Computed values

Mg<sub>4</sub>CoIr<sub>6</sub>P<sub>6</sub> (space group Im-3m) was studied in r²SCAN, where its volume per atom equals 14.5 Å³/atom. NaNi<sub>17</sub>CuIn<sub>36</sub>Sn<sub>5</sub> (space group P1) was studied in r²SCAN, where its volume per atom equals 19.5 Å³/atom. NaPtIn2 (space group Fm-3m) was studied in r²SCAN+rVV10, where its volume per atom equals 18.8 Å³/atom. GeSi2N4 (space group Pm) was studied in r²SCAN, where its volume per atom equals 11.0 Å³/atom. Within r²SCAN+U, LaBiMg<sub>17</sub>O<sub>20</sub> (space group P2<sub>1</sub>/m) is found to have a volume per atom of 10.3 Å³/atom. Sc2In(AsO4)3 (space group Imma) was studied in r²SCAN, where its volume per atom equals 11.7 Å³/atom. Within r²SCAN, LaW<sub>4</sub>B<sub>4</sub> (space group P4<sub>2</sub>/n) is found to have a volume per atom of 13.9 Å³/atom. CaBi<sub>4</sub>O<sub>9</sub> (space group P-3) was studied in r²SCAN+rVV10, where its volume per atom equals 15.5 Å³/atom. BaHf<sub>3</sub>V<sub>8</sub>O<sub>24</sub> (space group P-1) was studied in HSE, where its volume per atom equals 14.3 Å³/atom. NaCdZn<sub>2</sub>AlSe<sub>5</sub> (space group P2<sub>1</sub>2<sub>1</sub>2<sub>1</sub>) was studied in r²SCAN, where its volume per atom equals 24.1 Å³/atom. Hf9SbTe17 (space group P3m1) was studied in r²SCAN, where its volume per atom equals 32.0 Å³/atom. CuTcO<sub>4</sub> (space group P-43m) was studied in r²SCAN+U+rVV10, where its volume per atom equals 13.0 Å³/atom. Ba<sub>16</sub>Al<sub>7</sub>TiGeSb<sub>7</sub>S<sub>40</sub> (space group Cm) was studied in HSEsol, where its volume per atom equals 26.3 Å³/atom. Within r²SCAN+rVV10, Ba<sub>2</sub>PdZn (space group R3m) is found to have a volume per atom of 37.1 Å³/atom. Within r²SCAN, NaCl-type terbium monophosphide is found to have a volume per atom of 23.1 Å³/atom. Experimentally, TbP (Fm-3m) has a volume of 23.00 Å³/atom (diffraction). Within r²SCAN, CsSc<sub>3</sub>Te<sub>4</sub> (space group R-3m) is found to have a volume per atom of 30.9 Å³/atom. Within r²SCAN, Ba2LaC10O3 (space group P21/c) is found to have a volume per atom of 14.3 Å³/atom. Within r²SCAN+rVV10, PbTiSnO<sub>6</sub> (space group P-1) is found to have a volume per atom of 11.9 Å³/atom. Ga3F8 (space group Immm) was studied in r²SCAN, where its volume per atom equals 14.7 Å³/atom. ZnRe<sub>2</sub>N<sub>4</sub> (space group Imm2) was studied in r²SCAN, where its volume per atom equals 12.1 Å³/atom. Within r²SCAN+rVV10, Bi<sub>12</sub>SbO<sub>20</sub> (space group I23) is found to have a volume per atom of 16.1 Å³/atom. Within r²SCAN, InTe (indium(II) telluride) (space group P6<sub>3</sub>/mmc) is found to have a volume per atom of 37.6 Å³/atom. In the lab, InTe (Fm-3m) shows a volume of 29.22 Å³/atom (diffraction). Within DFT-LDA, Pt (space group Fm-3m) is found to have a volume per atom of 14.8 Å³/atom. In the lab, Pt (Fm-3m) shows a volume of 15.09 Å³/atom (diffraction). IrAl<sub>3</sub> (space group P6<sub>3</sub>/mmc) was studied in r²SCAN, where its volume per atom equals 15.2 Å³/atom. Within rev-vdW-DF2, β-As2Te3 (space group R-3m) is found to have a volume per atom of 28.2 Å³/atom. Experimentally, As2Te3 (C2/m) has a volume of 28.25 Å³/atom (diffraction). Within GGA-PBEsol, Zr<sub>2</sub>CN (space group R-3m) is found to have a volume per atom of 12.3 Å³/atom. Li<sub>2</sub>H<sub>4</sub>TeO<sub>6</sub> (space group C2/m) was studied in optB88-vdW, where its volume per atom equals 8.5 Å³/atom. Within r²SCAN, ZnGaAlO<sub>4</sub> (space group Imma) is found to have a volume per atom of 9.9 Å³/atom. Fe<sub>3</sub>Pt<sub>5</sub>Al (space group C2) was studied in r²SCAN, where its volume per atom equals 14.3 Å³/atom. Within r²SCAN+rVV10, CsCuMgTe<sub>2</sub> (space group I-4m2) is found to have a volume per atom of 30.9 Å³/atom. Ni16AlSi7O32 (space group Cm) was studied in r²SCAN+U, where its volume per atom equals 10.1 Å³/atom. Ba7Sr9(O2)16 (space group P1) was studied in r²SCAN, where its volume per atom equals 15.6 Å³/atom.